r2SCAN run on orthorhombic Sc4ZrP5 in #71 finished: resistivity × MFP, worst axis = 42.3 ×10⁻¹⁶ Ω m²
HSE06 run on trigonal Cs2CuVCl6 in #164 finished: magnitude of the largest V magnetic moment within atomic spheres = 1.78 Bohr magnetons
r2SCAN run on tetragonal Y2VO4(AsO4) in #119 finished: in-plane (ab) hole effective mass = 3.2 m_e, hole eff. mass (c direction) = 6.9 m_e
r²SCAN+U run on monoclinic LaV(PO4)2 in #12 finished: effective electron mass in the b direction = 1.6 m_e
r²SCAN+rVV10 run on monoclinic Au3Sn2Sb2 in #12 finished: 5s-projected electron count per Sb site in the occupied bands = 1.8, EF-referenced center of mass of the occupied Sb 5s partial DOS = -9.59 eV, 5p-projected electron count per Sb site in the occupied bands = 3.4, EF-referenced center of mass of the occupied Sb 5p partial DOS = -3.63 eV
r2SCAN run on tetragonal Co3B in #82 finished: average volume per atom = 9 A^3/atom; vs observed: Co3B (Pnma): volume 9.54 Å³/atom (diffraction)
r2SCAN run on Zr2NiPtCu2In2 in P-4m2 (remark: metallic, and in good metals electrons carry most of the heat) finished: B/G = 2.97, longitudinal wave speed cL = 4.64 km s⁻¹, speed of sound (transverse waves) = 2.23 km s⁻¹, mean sound velocity vm = 2.51 km s⁻¹, Debye temperature = 294 K, amorphous limit of the lattice thermal conductivity = 0.78 W/(m·K)
r2SCAN run on hexagonal Hf4ZnInC2 in #187 finished: EFG tensor eigenvalue Vzz for Zn = -13.0 ×10²¹ V/m², (Vxx − Vyy)/Vzz at the Zn site = 0.00, unsigned quadrupole coupling constant (QCC) of Zn = 38.5 MHz, frequency of the uppermost Zn NQR line = 11.5 MHz, EFG tensor eigenvalue Vzz for In = -25.4 ×10²¹ V/m², (Vxx − Vyy)/Vzz at the In site = 0.00